{"compound": "cobalt aluminum germanide CoAlGe", "space_group": "P4/nmm, tetragonal", "method": "vdW-DF2", "remark": "doubtful: it includes the strain energy of another functional's geometry", "E_form [eV per atom]": -0.16}
{"compound": "HfSn₃S₇Te", "space_group": "P3m1, trigonal", "method": "SOGGA", "remark": "doubtful: it includes the strain energy of another functional's geometry", "E_form [eV per atom]": -0.66}
{"compound": "C₂H₆Ca", "space_group": "P2₁/c, monoclinic", "method": "HSE06+D3(BJ)", "remark": "doubtful: it includes the strain energy of another functional's geometry", "E_form [eV per atom]": -0.24}
{"compound": "LiHgPS₄", "space_group": "I4̄, tetragonal", "method": "PBEsol", "E_form [eV per atom]": -0.52}
{"compound": "W2RuPt", "space_group": "P4/mmm", "method": "r2SCAN", "E_form [eV per atom]": -0.15}
{"compound": "lead cadmium tin telluride PbCdSn₂Te₄", "space_group": "P2/m, monoclinic", "method": "r²SCAN-L", "E_form [eV per atom]": -0.35}
{"compound": "Sr2NiReO6", "space_group": "Fm-3m", "method": "PBEsol", "E_form [eV per atom]": -2.08}
{"compound": "SrZnIn3", "space_group": "I4mm", "method": "r2SCAN", "E_form [eV per atom]": -0.42}
{"compound": "intermetallic Cu₃Al₅", "space_group": "Pmmm, orthorhombic", "method": "HSE06", "remark": "doubtful: it includes the strain energy of another functional's geometry", "E_form [eV per atom]": -0.07}
{"compound": "osmium aluminum oxide OsAlO₄", "space_group": "P2₁/c, monoclinic", "method": "PBEsol", "remark": "doubtful", "E_form [eV per atom]": -1.87}
{"compound": "intermetallic Ta₂NbW₅", "space_group": "Amm2, orthorhombic", "method": "SOGGA", "E_form [eV per atom]": -0.09}
{"compound": "Mg2SnBeSe4", "space_group": "C2/m", "method": "TPSS", "remark": "doubtful: it includes the strain energy of another functional's geometry", "E_form [eV per atom]": -0.79}
{"compound": "Sr₂PbO₄ (strontium orthoplumbate)", "space_group": "I4/mmm, tetragonal", "method": "MACE-MPA-0+D3(BJ) (machine-learned potential)", "E_form [eV per atom]": -2.22, "measured": "Sr2PbO4 (Pbam): formation enthalpy = -1565 kJ/mol (powder, 298.15 K, isoperibol solution calorimetry in 6M HCl)"}
{"compound": "ordered SrHf₀.₅Zr₀.₅Sb₂", "space_group": "P2/m, monoclinic", "method": "SCAN+rVV10", "remark": "doubtful: it includes the strain energy of another functional's geometry", "E_form [eV per atom]": -0.85}
{"compound": "Zr₂SnS₄Te₂", "space_group": "Cm, monoclinic", "method": "LDA", "remark": "doubtful: it includes the strain energy of another functional's geometry", "E_form [eV per atom]": -0.98}
{"compound": "wurtzite zinc sulfide", "space_group": "P6₃mc, hexagonal", "method": "optB86b-vdW", "E_form [eV per atom]": -0.91, "measured": "ZnS (phase not stated): formation enthalpy = -205.6 kJ/mol (298 K)"}